{"formula": "monoclinic C₆F₄Cl₂", "sg": "P2₁/c", "xc": "PET-MAD-S 1.6+D3(BJ) (machine-learned potential)", "remark": "without LO-TO splitting", "top optical phonon [cm-1]": 1584}
{"formula": "monoclinic C₁₄H₁₀N₂", "sg": "P2₁/c", "case": "external pressure of 0.5 GPa", "xc": "r²SCAN+D3(BJ)", "volume [Å³/atom]": 9, "measured": "C14H10N2 (P21/c) at ambient pressure: volume = 9.51 Å³/atom (296 K, diffraction)"}
{"formula": "tetragonal CoNi₃", "sg": "I4/mmm", "xc": "HSE06", "remark": "doubtful: the reference from which the result counts may be unsound", "energy of formation [eV/atom]": -0.1}
{"formula": "monoclinic ordered In₀.₈Al₀.₁Ga₀.₁As", "sg": "Cm", "xc": "LDA", "calculated band gap [eV]": 0.0}
{"formula": "tetragonal silver zinc tin sulfide", "sg": "I4̄2m", "case": "external pressure of 6 GPa", "xc": "vdW-DF2", "remark": "doubtful: the gap is so narrow that the bands may be crossed or inverted", "calculated smallest direct gap [eV]": 0.135}
{"formula": "orthorhombic MoRu₃Ni₂", "sg": "Amm2", "case": "uniaxial strain ∥ [100]: -2%", "xc": "HISS", "remark": "doubtful: the k-mesh, or the interpolation on it, may be too coarse", "density of states within about 0.2 eV of the Fermi level [states/eV per atom]": 0.663}
{"formula": "monoclinic Ca₃RhCu", "sg": "P2₁/m", "xc": "PBEsol", "remark": "doubtful", "density of states within about 0.2 eV of the Fermi level [states/eV per atom]": 0.365}
{"formula": "cubic Cs₂NaTiCl₆", "sg": "Fm3̄m", "xc": "PBEsol+DMFT", "largest lasting moment of a d shell in the paramagnet [μB]": 0.994, "largest instantaneous moment of a d shell [μB]": 1.377}
{"formula": "orthorhombic CoCu₅", "sg": "Cmmm", "case": "external pressure of 5 GPa", "xc": "PBEsol+SOC", "density of states within about 0.2 eV of the Fermi level [states/eV per atom]": 0.829, "largest spin moment on one atom [μB]": 1.163, "largest orbital moment on one atom, in size [μB]": 0.106}
{"formula": "orthorhombic RuCo₄Cu₃", "sg": "Pmmm", "xc": "PBEsol", "density [g/cm³]": 9.756, "mean distance to the nearest neighbour [Å]": 2.472, "lattice constant a [Å]": 3.525, "lattice constant b [Å]": 3.631, "lattice constant c [Å]": 7.013, "mean distance from the Cu site to its 12 nearest neighbours [Å]": 2.507}
{"formula": "monoclinic Pt₂ZrTeSe₅", "sg": "Cm", "xc": "HSE06", "remark": "doubtful: it relaxed to a cell whose proportions differ from the given one's by over 8%", "energy of formation [eV/atom]": -0.8}
{"formula": "orthorhombic Ru₆Co₆CuNi₃", "sg": "Fmm2", "xc": "r²SCAN+rVV10", "volume [Å³/atom]": 12}
{"formula": "trigonal LiYbAg₂Sb₂", "sg": "P3̄m1", "xc": "PBEsol", "remark": "doubtful: the average over energy may be far from the value at the Fermi level itself, and can even change the other way", "density of states within about 0.2 eV of the Fermi level [states/eV per atom]": 1.070}
{"formula": "monoclinic BaCu₂InSe₃S", "sg": "Cm", "case": "ε = -4.5% along [010], all other strain components zero", "xc": "PBEsol", "density of states within about 0.2 eV of the Fermi level [states/eV per atom]": 0.358, "energy relative to the unstrained cell [meV/atom]": 18.10, "uniaxial stress, positive in tension [GPa]": -5.589}
{"formula": "rhombohedral MnCo₃", "sg": "R3̄m", "xc": "MACE-MPA-0 (machine-learned potential)", "volume [Å³/atom]": 11}
{"formula": "C2H9N11O8", "sg": "C2/c", "case": "at 1.5 GPa", "xc": "r²SCAN+rVV10", "hole mass (harmonic mean over directions) [m_e]": 4.176}
{"formula": "rhombohedral SrBi₂TiO₆", "sg": "R3", "xc": "MACE-MPA-0 (machine-learned potential)", "shear modulus (Hill average) [GPa]": 22.08, "Young's modulus (Hill average) [GPa]": 60.18, "elastic constant C11 [GPa]": 142.2, "elastic constant C12 [GPa]": 109.8, "elastic constant C13 [GPa]": 31.63, "elastic constant C33 [GPa]": 87.06}
{"formula": "tetragonal LaRuCrSi₂", "sg": "I4̄m2", "xc": "LDA", "volume [Å³/atom]": 17}
{"formula": "orthorhombic Cr₂CoB₂", "sg": "Immm", "xc": "LDA", "remark": "doubtful: it includes the strain energy of another functional's geometry", "energy of formation [eV/atom]": -0.4}
{"formula": "cubic K₃SeO₄F", "sg": "P4̄3m", "xc": "PET-OMat-S (machine-learned potential)", "lowest optical phonon at the zone centre (negative if imaginary) [cm⁻¹]": 73.51}
{"formula": "rhombohedral Pb₄CdS₂Se₃", "sg": "R3̄m", "xc": "HSE06", "volume [Å³/atom]": 27}
{"formula": "tetragonal ordered TaW₀.₈Mo₀.₂", "sg": "P4/mmm", "case": "uniaxial strain ∥ [110]: -3%", "xc": "r²SCAN+SOC", "calculated band gap [eV]": 0.0}
{"formula": "hexagonal niobium diselenide", "sg": "P6₃/mmc", "xc": "rev-vdW-DF2", "energy of formation [eV/atom]": -0.9}
{"formula": "trigonal Ag₃Ir₂Co₅", "sg": "P3m1", "xc": "r²SCAN", "density of states within about 0.2 eV of the Fermi level [states/eV per atom]": 0.713, "spin polarisation near the Fermi level [%]": -55.00, "largest spin moment on one atom [μB]": 2.108}
{"formula": "hexagonal krypton", "sg": "P6₃/mmc", "xc": "PET-MAD-S 1.6+D3(BJ) (machine-learned potential)", "volume [Å³/atom]": 47}
{"formula": "trigonal SnSTe", "sg": "P3m1", "xc": "r²SCAN+D3(BJ)", "density [g/cm³]": 5.600, "mean distance to the nearest neighbour [Å]": 2.729, "lattice constant a [Å]": 3.881, "mean distance from the Sn site to its 3 nearest neighbours [Å]": 2.646}
{"formula": "La3Pt2N3P2", "sg": "I4/mmm", "xc": "MACE-MPA-0 (machine-learned potential)", "energy of formation [eV/atom]": -1.2}
{"formula": "rhombohedral ordered Mg₀.₄Zn₀.₆S₀.₄Te₀.₆", "sg": "R3m", "case": "uniaxial strain ∥ [11̄00]: -1%", "xc": "PET-MAD-S 1.6 (machine-learned potential)", "volume [Å³/atom]": 26}
{"formula": "cubic Ti₆PdPt", "sg": "Pm3̄", "xc": "MACE-MPA-0 (machine-learned potential)", "energy of formation [eV/atom]": -0.5}
{"formula": "LaYH2I4", "sg": "C2/m", "xc": "rVV10", "remark": "doubtful: the result may have an error that comes from the set-up or the analysis", "hole mass (harmonic mean over directions) [m_e]": 2.728}
{"formula": "hexagonal Mn₂CSb", "sg": "P6₃/mmc", "xc": "PBEsol+DMFT", "largest lasting moment of a d shell in the paramagnet [μB]": 1.821, "largest instantaneous moment of a d shell [μB]": 2.594, "mass enhancement of the quasiparticles": 3.605}
{"formula": "tetragonal Sc₄TiCd₅", "sg": "P4/mmm", "xc": "r²SCAN", "density of states within about 0.2 eV of the Fermi level [states/eV per atom]": 0.779, "spin polarisation near the Fermi level [%]": 3.24, "shear modulus (Hill average) [GPa]": 36.10, "Young's modulus (Hill average) [GPa]": 93.55, "elastic constant C11 [GPa]": 93.31, "elastic constant C12 [GPa]": 70.45}